DFT results

Formula  Symmetry  System  measured  Theory  Remark  Result
Co3PtGeSi3  R3  -  -  DFT-PBE  -  ΔH_f -0.40 eV/atom
rhombohedral AuInCu6S4  R-3, no. 148  -1% isotropic strain within the (10-10) plane  -  DFT-PBEsol  -  unit cell dimension c 20.12 Å
InGaN2  P3m1  -  In0.5Ga0.5N (alloy, wurtzite, P63mc): band gap 1.75 eV (film, 295 K, optical absorption)  DFT-PBE  -  computed smallest direct gap 0.231 eV
trigonal AlGa2As3  P3m1, no. 156  +1.2% isotropic strain within the (0001) plane  -  GLLB-SC  -  computed smallest direct gap 1.079 eV
monoclinic MgCd3Te2Se2  Pm, no. 6  -  -  DFT-r2SCAN  -  harmonic mean of the directional hole effective masses 0.341 m_e
Ba3HfO5  I4/mcm  -  -  PBEsol0  -  computed bandgap 4.78 eV
SnGe  P63/mmc  -  -  DFT-PBE  doubtful  density of states N(E) averaged over approximately E_F ± 0.2 eV 0.496 states/eV per atom; relative energy vs. the F222 polymorph 32.96 meV atom⁻¹
Nb2W2SSe7  P3m1  -  -  DFT (LDA)  -  density of states N(E) averaged over approximately E_F ± 0.4 eV 0.388 states/eV per atom
FeNiB2  Amm2  +0.5% biaxial strain in the (001) plane  -  DFT (LDA)  -  net magnetic moment μ 0.26 μB per atom
tetragonal Cu4RbTe3  P4/mmm, no. 123  +1.5% isotropic strain within the (001) plane  -  DFT-r2SCAN  -  density of states N(E) averaged over approximately E_F ± 0.2 eV 0.340 states/eV per atom; energy difference ΔE with respect to the unstrained lattice 1.065 meV atom⁻¹; average in-plane stress (σ_xx + σ_yy)/2 (tensile > 0) 0.360 GPa
WNbCSi  R3m  -  -  DFT-r2SCAN  -  density of states N(E) averaged over approximately E_F ± 0.2 eV 0.744 states/eV per atom; Fermi-surface average of v_F 4.051 10⁵ m/s
B2 FeCo  Pm-3m, no. 221  -3% isotropic strain within the (001) plane  unstrained FeCo (Pm-3m): volume 11.66 Å³/atom (diffraction)  EAM (force field)  -  cell volume per atom 11.2 Å^3/atom
Na2Ag3Cl5  C2/m  -  -  DFT-PBEsol  -  min. Na–1NN distance 2.773 Å; longest Na–neighbour distance in the first coordination sphere 2.814 Å
monoclinic MoVTiSi6  P2, no. 3  -  -  PET-MAD-S 1.6 (machine-learned potential)  -  bulk modulus B 170 GPa
ScGa2Y3N6  C2/m  -  -  DFT-PBEsol  -  computed smallest direct gap 1.212 eV
orthorhombic SnSi2O6  C222, no. 21  -1.2% [010] uniaxial strain  -  DFT-PBEsol  -  energy difference ΔE with respect to the unstrained lattice 0.423 meV atom⁻¹; σ_uniaxial (tensile > 0) -0.544 GPa
trigonal Al3GaIn2N6  P31m, no. 157  33% unlike-species pairs, P31m ordering  -  DFT-r2SCAN  doubtful: it includes the strain energy of another functional's geometry  ΔE relative to the P31m ordered structure (67% unlike pairs) 13.49 meV atom⁻¹
monoclinic Zr2HfCN2  C2/m, no. 12  -  -  PET-OMat-S (machine-learned potential)  -  bulk modulus B 233 GPa
LiMgAuSn  F-43m  -  -  DFT-PBE  -  bulk modulus B 67 GPa
trigonal Al2InSc3N6  P3m1, no. 156  -  -  DFT-PBE  -  harmonic mean of the directional hole effective masses 0.545 m_e
Cd2AsBr  -  two-dimensional structure, uniaxial ΔL/L_0 = +0.8% along the in-plane direction orthogonal to a shortest lattice vector  -  DFT-r2SCAN  doubtful: the result may owe much to the strain of another method's geometry  E_vac − E_VBM 4.52 eV
Ti3Pt3GeSi2  P-62m  -  -  WC  -  computed bandgap 0.00 eV
h-BN  P6_3/mmc, no. 194  -0.5% isotropic strain within the (0001) plane  -  optB88-vdW  -  energy difference ΔE with respect to the unstrained lattice 1.503 meV atom⁻¹; average in-plane stress (σ_xx + σ_yy)/2 (tensile > 0) -5.398 GPa
orthorhombic Zn2Mg2S3Se  Amm2, no. 38  -  -  DFT-PBE  -  a-axis length 3.977 Å; lattice parameter b 7.990 Å; unit cell dimension c 11.31 Å; mass per unit volume 3.275 g/cm³; average nearest-neighbour interatomic distance 2.413 Å; min. S–1NN distance 2.380 Å